Calculated properties

With PBE, we obtain for Si2GeO6 (C2, no. 5) (uniaxial [010] strain of +0.5%) a volume of 13.6 Å³/atom.
Calculations on NbMo2 (I4/mmm) with SevenNet-0 (machine-learned potential) yield a volume of 16.7 Å³/atom.
With PBE, we obtain for Ca2Fe3Ge2 (Pmma, no. 51) a volume of 18.9 Å³/atom.
Calculations on alpha-PbO2-type GeO2 (Pbcn) with PET-OMat-S (machine-learned potential) yield a volume of 9.5 Å³/atom. In the lab, GeO2 (P42/mnm) shows a volume of 9.23 Å³/atom (diffraction).
Calculations on SiO2 (C2/c) (-1.5% biaxial strain in the (001) plane) with PBEsol yield a volume of 12.6 Å³/atom. When unstrained SiO2 (C2/c) is measured, the volume is 17.22 Å³/atom (diffraction).
With PBEsol, we obtain for ordered Ba0.5Sr0.5ZrO3 (Pmm2, no. 25) (uniaxial [010] strain of -1%) a volume of 14.3 Å³/atom.
With PBE+D3(BJ), we obtain for TiSnS4 (P3m1, no. 156) (ε_biax = -2% in the (0001) plane) a volume of 20.0 Å³/atom.
With PBE, we obtain for Li2TaOsO6 (R3) (-2.4% biaxial strain in the (0001) plane) a volume of 10.3 Å³/atom.
Calculations on ordered Hf0.5Zr0.5Ge0.5Sn0.5O4 (I-4, no. 82) with RPBE yield a volume of 11.5 Å³/atom.
With PBEsol, we obtain for AuSi2N3 (Cmc21, no. 36) (ε_biax = -1.2% in the (100) plane) a volume of 11.0 Å³/atom.
With PBE, we obtain for RuAg (P-6m2, no. 187) a volume of 15.8 Å³/atom.
Calculations on InBN2 (Pmm2) with rev-vdW-DF2 yield a volume of 12.5 Å³/atom.